vdW-DF2 predicts that CaGeO3 perovskite (Pnma) has a lattice parameter a of 5.488 Å, a b-axis lattice constant of 7.673 Å and a cell length c of 5.413 Å. Experiment gives CaGeO3 (Pnma) a = 5.261, b = 5.27, c = 7.447 Å (orthorhombic GdFeO3-type perovskite, single crystal, 300 K, Pbnm setting, single-crystal X-ray diffraction, on the paper's own axes).
LDA predicts that cubic Sc2O3 (Ia-3) has a static dielectric constant ε_0 of 15.7. When it is measured, the static permittivity is 14.5.
HSE06 gives vacancy-ordered double perovskite Cs2TeI6 a heat of formation of -0.89 eV per atom.
AM05 predicts that PbCl2-type ThS2 (Pnma) has a lattice parameter a of 7.194 Å, a b-axis lattice constant of 4.230 Å and a cell length c of 8.561 Å. Experimentally, it has a = 7.267, b = 4.273, c = 8.615 Å (diffraction, on the paper's own axes).
PBE+U predicts that BaFe2Se3 (Pnma) has a local spin moment on Fe of 3.33 Bohr magnetons. Measurements on it find an ordered moment of 2.75 μB (for Fe, at 5 K, by neutron diffraction, on a powder).
HSE06 gives alpha-Tl a second-order elastic constant C33 of 57.9 GPa, a second-order elastic constant C44 of 9.5 GPa and a second-order elastic constant C66 of 5.3 GPa. In the lab, it shows a C33 of 52.8 GPa (hexagonal, single crystal, 298 K, adiabatic), a C44 of 7.2 GPa (hexagonal, single crystal, 298 K) and a C66 of 2.7 GPa (hcp, 300 K).
vdW-DF2 predicts that fluorite-type AuGa2 has a polycrystalline shear modulus G of 8.24 GPa, an E_iso of 22.6 GPa, a Poisson coefficient ν in the isotropic approximation of 0.374, a second-order elastic constant C11 of 38.9 GPa, a second-order elastic constant C12 of 25.5 GPa and a second-order elastic constant C13 of 25.5 GPa.
PET-OMATPES (a learned potential that was trained on r²SCAN), at its own relaxed structure and not DFT's predicts that brucite Mg(OH)2 (P-3m1) has a mean atomic volume of 7.9 Å³ per atom. When it is measured, the volume is 8.20 Å³/atom (diffraction).
r²SCAN0 gives sigma-Ta2Al a mean atomic volume of 16.9 Å³ per atom.
BLYP predicts that Ru2VGe (Fm-3m) has a mean atomic volume of 14.3 Å³ per atom.
PBE+D3, Reuss's bound, as under hydrostatic pressure predicts that GdFe3(BO3)4 (R32) (remark: D3 may have made this false) has a bulk modulus B_0 of 153 GPa.
HSE06 predicts that Cu2MnAl Heusler alloy has a net spin moment of 1.04 μB per atom. As measured, it has a saturation moment per atom of 0.9 μB (single crystal, 4 K, vibrating sample magnetometer).
revPBE predicts that claudetite I (As2O3) (remark: it relaxed far from the starting structure) has a heat of formation of -1.09 eV per atom. Measurements on As2O3 (P21/c) find a formation enthalpy of -313 kcal/mol for As4O6 (monoclinic, 298 K).
vdW-DF-cx gives awaruite (FeNi3) a bulk modulus B_0 of 220 GPa.
evGW0 predicts that Ag2In2GeSe6 (Cc) (r2SCAN+rVV10 optimized structure) has a calculated minimum vertical gap between the valence and conduction bands of 1.62 eV. In experiments on Ag2In2GeSe6 (Cc), the optical gap is 1.59 eV (single crystal, 200 K).
RPA predicts that cubic SrTiO3 (Pm-3m) (geometry optimized with r2SCAN) (remark: from hcp Ti) has a heat of formation of -3.40 eV per atom. Measurements on it find a formation enthalpy of -400.9 kcal/mol (298 K).
vdW-DF-cx gives B2 RuAl a net spin moment of 0.00 μB per atom.
r²SCAN0 gives 3C-SiC a bulk modulus B_0 of 241 GPa. In experiments on it, the bulk modulus is 210 GPa (cubic, polycrystal, 293 K).
optB88-vdW predicts that IrSb3 (Im-3) has a v_L of 4.42 km/s, a speed of sound (shear) of 2.57 km/s and a characteristic Debye temperature Θ of 285 K. Experiment gives it a longitudinal speed of sound of 4675 m/s (skutterudite, 298 K, ultrasonic), a transverse speed of sound of 2717 m/s (skutterudite, 298 K, ultrasonic) and a Debye temperature of 303 K (skutterudite).
RPBE gives wurtzite AlN (P63mc) a polycrystalline shear modulus G of 118 GPa, an E_iso of 293 GPa, a Poisson coefficient ν in the isotropic approximation of 0.237, a second-order elastic constant C11 of 362 GPa, a second-order elastic constant C12 of 120 GPa and a second-order elastic constant C13 of 91.9 GPa. Experimentally, AlN (P63mc) has a shear modulus of 137 GPa (ceramic, 298 K), a Young's modulus of 300 GPa (technical ceramic, density 3.0 g/cm3), a Poisson's ratio of 0.25 (ceramic, hot-pressed), a C11 of 410 GPa, a C12 of 140 GPa (wurtzite, 300 K) and a C13 of 99 GPa (wurtzite, 298 K).
r²SCAN+D3 gives CuCrO2 (R-3m) a lattice parameter a of 2.943 Å and a cell length c of 17.115 Å. In experiments on CuCrO2 (R-3m), a = 2.973, c = 17.086 Å (delafossite 3R, ceramic, 300 K, hexagonal setting, powder XRD).
PBE0 gives ZnO a maximum phonon frequency at Γ with the non-analytical term correction of 588 cm⁻¹. As measured, it has a zone-centre LO phonon of 591 cm⁻¹ (wurtzite, E1, Raman).
rev-vdW-DF2 predicts that LiCaAlF6 (LiCAF) has a calculated minimum vertical gap between the valence and conduction bands of 7.80 eV. When it is measured, the optical gap is 11.07 eV (VUV absorption edge at 112 nm).
HSE06+D3 gives AlB2-type MgB2 (remark: without LO-TO splitting) an ω_max(Γ) of 752 cm⁻¹.